First-principles data

When Cl₆MgZr [P3̄1c] is calculated with HSE, the calculated bandgap energy is 4.86 eV. When Te₂Ti₃ [I4/mmm] is calculated with r²SCAN+rVV10, the ΔEf is -0.64 eV atom⁻¹. We ran r²SCAN on AlAs₂Na₃ [Ibam] and found that its electronic dielectric permittivity εel (r2SCAN meta-GGA) is 6.42. We ran r²SCAN+rVV10 on NASICON Nb₂O₁₂P₃ and found that its volume is 14.2 Å³ per atom. When Nb2O12P3 (R-3c) is measured, the volume is 14.21 Å³/atom (diffraction). We ran a hybrid's calculation of manganese's light (HSE06 ΔSCF on r²SCAN+U's structure, scaled to measurement) on CdMg₄Se₅ [Cmc2₁] (ion: Mn2+) and found that its Mn²⁺ emission energy is 2.244 eV. When Ni₂Si₂Th [I4/mmm] is calculated with r²SCAN, the net spin moment is 0.00 μB/atom. We ran derived from HSE06, and from the study of doping limits (r²SCAN, against HSE06's band edges) on MgSc2S4 [Fd-3m] and found that its Fermi energy range ΔEF between the two doping limits is 2.45 eV. When Mn3Ni9Ga3Al [P4/mmm] is calculated with r²SCAN, the ρ_calc is 8.20 g/cm^3, the decomposition energy ΔEd (compound minus competing phases) is 16 meV/atom, the atomisation energy per atom is 4.36 eV atom⁻¹ and the density of states at the Fermi level is 0.38 per eV per atom. When ZnSnC8O8N12H20Cl4 [P-1] is calculated with HSE06+D3, the ΔEf is -0.69 eV atom⁻¹. We ran spin-polarised G0W0@r²SCAN on B₂NiO₆Pb [R3̄] (start: r²SCAN) and found that its energy of the lowest unoccupied d state above the CBM (G0W0 from r2SCAN) is 2.44 eV. We ran r²SCAN on the (101) surface plane of Mo₆Nb₃W [P2₁/m] and found that its work function is 3.61 eV. We ran GGA-PBEsol on Zr31TcN32 [Pm-3m] and found that its ρ_calc is 7.47 g/cm^3, its decomposition energy ΔEd (compound minus competing phases) is 19 meV/atom and its density of states at the Fermi level is 0.30 per eV per atom. We ran r²SCAN on Ca₄In₂N [I4₁/amd] and found that its net spin moment is 0.00 μB/atom. We ran r²SCAN on Au₂S [Pn3̄m] and found that its shear modulus G is 5 GPa and its Young's modulus of elasticity is 14 GPa. We ran r²SCAN (on a learned potential's structures, which DFT didn't relax again where its forces were small, with any size correction from that potential's own relaxations) on Ga₅La₃O₁₂ [Ia3̄d] (ion: Li, by: interstitial, directions: 1) and found that its Em (Li_i, lowest-barrier path) is 0.305 eV. When bismoclite (BiClO) is calculated with r²SCAN+rVV10, the ρ_calc is 7.75 g/cm^3, the decomposition energy ΔEd (compound minus competing phases) is -119 meV/atom and the atomisation energy per atom is 3.71 eV atom⁻¹. Experimentally, it has a density of 7.72 g/cm³ (tetragonal, 298 K).